Computed values

r²SCAN with independent particles and HSE06's gap run on tetragonal Ga32As8P23N (P-42m, tetragonal), gap: HSE06, wavelength: 589, thickness: 500 finished: polarization anisotropy of the absorption onset = 0.22 eV, α at λ = 589 nm = 1.13 per μm, maximum theoretical power conversion efficiency (PCE) of a solar absorber layer 500 nm thick = 21.9 %, independent-particle electronic dielectric constant = 9.20
r2SCAN meta-GGA run on CdZn2GeAs2S2 (I-4m2) finished: crystal density = 4.92 g cm⁻³, decomposition energy (negative if stable) = 19 meV atom⁻¹, cohesive energy per atom = 2.98 eV atom⁻¹
r2SCAN meta-GGA run on monoclinic Zr32N43 (C2/m, monoclinic) finished: E_f = -1.75 eV atom⁻¹
r²SCAN+U run on orthorhombic Co2(TeO3)F2 (Pnma, orthorhombic) finished: cell volume per atom = 12.6 Å^3/atom [observed: volume = 12.46 Å³/atom (293 K, diffraction)]
HSE06 hybrid DFT run on In15IrO24 (R-3) finished: magnetization M = 0.00 Bohr magnetons per atom
r²SCAN+rVV10 run on orthorhombic Cs2AgVS4 (Fddd, orthorhombic) finished: magnetization M = 0.00 Bohr magnetons per atom
r2SCAN meta-GGA run on Y2ThSiON4 (Cmc21), (021) surface finished: surface energy = 1.37 J m-2
r2SCAN meta-GGA run on hexagonal CaY2Zr2C3 (P6_3/mmc, hexagonal) finished: crystal density = 4.67 g cm⁻³, decomposition energy (negative if stable) = 63 meV atom⁻¹, cohesive energy per atom = 6.16 eV atom⁻¹, DOS at EF = 0.34 per eV per atom
r2SCAN meta-GGA run on hexagonal Re5CN (P-6m2, hexagonal) finished: cell volume per atom = 11.9 Å^3/atom
r2SCAN meta-GGA run on tetragonal Zr3Ag2Zn2 (I4/mmm, tetragonal) finished: calculated band gap = 0.00 eV
RPA, on RPBE's structures run on CoN2 (Pnnm), (101) surface, sites: 1 finished: RPA adsorption energy of F = 0.33 eV
r2SCAN meta-GGA run on hexagonal CsCo24Ge26 (P6/mmm, hexagonal) finished: cell volume per atom = 14.9 Å^3/atom
r2SCAN meta-GGA run on hexagonal Bi3(TeO6)(BO3) (P6_3, hexagonal) finished: E_f = -1.55 eV atom⁻¹
r2SCAN meta-GGA run on Y3SiN4H (I4/mcm) finished: E_f = -1.57 eV atom⁻¹
r2SCAN meta-GGA run on tetragonal Ag8Al (I4/mmm, tetragonal) finished: magnetization M = 0.00 Bohr magnetons per atom
r2SCAN meta-GGA run on orthorhombic TiWB2 (Amm2, orthorhombic) finished: crystal density = 10.27 g cm⁻³, decomposition energy (negative if stable) = 11 meV atom⁻¹, cohesive energy per atom = 7.08 eV atom⁻¹, DOS at EF = 0.18 per eV per atom
r2SCAN meta-GGA run on orthorhombic CaGdLuO4 (Imma, orthorhombic) finished: magnetization M = 0.00 Bohr magnetons per atom
r2SCAN meta-GGA run on cubic VFeRuAl (F-43m, cubic), (331) surface plane, non-spin-polarized finished: surface energy = 3.35 J m-2
r²SCAN+rVV10 run on orthorhombic K2CuVTe4 (Fddd, orthorhombic) finished: cell volume per atom = 32.5 Å^3/atom
r²SCAN+U run on monoclinic SrLaNiTaO6 (Pc, monoclinic), (011) surface plane (remark: may be polar) finished: surface energy = 1.34 J m-2
r2SCAN meta-GGA run on HfTi5C3 (C2/m) finished: E_f = -0.70 eV atom⁻¹
r²SCAN+rVV10 run on orthorhombic trigallium heptachloride (Pna2_1, orthorhombic) finished: cell volume per atom = 26.4 Å^3/atom [observed: volume = 27.80 Å³/atom (diffraction)]
HSE06 hybrid DFT run on tetragonal MgZnBe2Se4 (I-4, tetragonal) finished: p-type Fermi surface complexity factor calculated with the HSE06 hybrid functional = 1.3, minimum effective mass of holes over all directions at the HSE06 level = 0.72 m0, mh* in the heaviest direction (HSE06) = 0.75 m0, minimum same-k energy spacing between the topmost valence band and the next near the valence band maximum in HSE06 = 0.00 eV, assured valence-band Fermi surface complexity factor Nv*K* from HSE06 = 1.3, assured hole density-of-states effective mass (HSE06) = 0.90 m0
r2SCAN meta-GGA run on orthorhombic HfFeP (Pnma, orthorhombic) finished: cell volume per atom = 13.6 Å^3/atom
r2SCAN meta-GGA run on tetragonal hafnium monosilicide (I4_1/amd, tetragonal) finished: magnetization M = 0.00 Bohr magnetons per atom
r2SCAN meta-GGA run on double perovskite LiBa2ReO6 finished: E_f = -2.59 eV atom⁻¹
the study of a defect (r²SCAN+rVV10, along one configuration coordinate) run on monoclinic PtMo2O8 (P2/c, monoclinic), substitutional nitrogen impurity at the oxygen site (remark: relaxed again to an a axis 9% shorter than its try's) finished: room-temperature spectral width of the acceptor emission = 0.51 eV, Huang-Rhys factor of the defect = 11.9
r2SCAN meta-GGA run on orthorhombic CoAlGe (Pnma, orthorhombic) finished: magnetization M = 0.00 Bohr magnetons per atom
HSE06 hybrid DFT run on WMoSe4 (P-6m2) finished: calculated minimum direct band gap = 1.68 eV [observed: WMoSe4 (alloy, P63/mmc): smallest direct gap = 1.6 eV (80 K, reflectance)]
r²SCAN+rVV10 run on Li3In3GeTe4Se4 (P-4) finished: cell volume per atom = 29.7 Å^3/atom
r²SCAN+rVV10 run on monoclinic Bi3GaS6 (P2_1/m, monoclinic) finished: E_f = -0.47 eV atom⁻¹
r²SCAN+rVV10 run on rhombohedral Tl4ZrTe4 (R-3, rhombohedral), (02-21) surface plane finished: surface energy = 0.31 J m-2